DFT results

At the r²SCAN level, Pb2TlLi in P4/mmm shows an enthalpy of formation of -0.12 eV per atom.
At the HSE06+D3 level, InCl3 (indium(III) chloride) in P6_3/mmc shows an enthalpy of formation of -1.18 eV per atom. Experiment gives InCl3 (C2/m) a formation enthalpy of -537 kJ/mol (298 K).
According to r2SCAN+rVV10, LiCl in Pm-3m has an enthalpy of formation of -1.82 eV per atom. Experiment gives LiCl (Fm-3m) a formation enthalpy of -409 kJ/mol, or -2.12 eV/atom (298 K, thermochemical tables).
At the r2SCAN+rVV10 level, RhLa in P2_13 shows an enthalpy of formation of -0.61 eV per atom. In experiments on RhLa (Cmcm), the formation enthalpy is -113 kJ/mol (298 K, high temperature calorimetry).
At the r²SCAN level, ScLiSe2 in I4_1/amd shows an enthalpy of formation of -1.80 eV per atom.
At the r²SCAN level, Ru4Nb3Sc in R-3m shows an enthalpy of formation of -0.41 eV per atom.
According to r²SCAN, TiThGe3 in P6_3/mmc has an enthalpy of formation of -0.69 eV per atom.
At the r2SCAN+rVV10 level, Hg3PClF5 in Cm shows an enthalpy of formation of -1.78 eV per atom.